Calculated properties

[r2SCAN+D3(BJ)-ATM] Na2O6TeTi (#146): static k value = 10.2
[PBEsol] Li2PbSe3 (#44) (remark: doubtful): static k value = 12.9
[PBEsol] post-perovskite magnesium metagermanate, +1% (100) biaxial strain: static k value = 25.8 [measured: unstrained MgGeO3 (Pbca): static permittivity = 6.8 (polycrystal, microwave dielectric measurement)]
[r²SCAN] Si4Se5SO2 (C2): static k value = 6.9
[r²SCAN] germanium diselenide (#122), -3% (110) biaxial strain: static k value = 9.4
[r²SCAN] BaWSe4 (I41/amd), -1% biaxial strain in the (001) plane (remark: doubtful): static k value = 9.5
[PBEsol] silver metaphosphate (#12) (remark: doubtful): static k value = 10.3
[r²SCAN] K2Li2Se4Ti (#21): static k value = 10.7